Calculations on InCu7O4 (P2/m, #10) with DFT-PBEsol (remark: doubtful) yield a formation energy per atom of -0.42 eV/atom.
With DFT-PBEsol, we obtain for Mg4ZrSiO8 (C2/m, #12) a formation energy per atom of -2.89 eV/atom.
With PET-OMat-S (machine-learned potential), we obtain for marcasite-type iron diselenide (remark: doubtful: it includes the strain energy of another functional's geometry) a formation energy per atom of -0.35 eV/atom. Experimentally, it has a formation enthalpy of -108.7 kJ/mol (powder, 298.15 K, assessed thermochemical data).
Calculations on GeSi2O6 (C2, #5) with LAK (remark: doubtful: it includes the strain energy of another functional's geometry) yield a formation energy per atom of -2.66 eV/atom.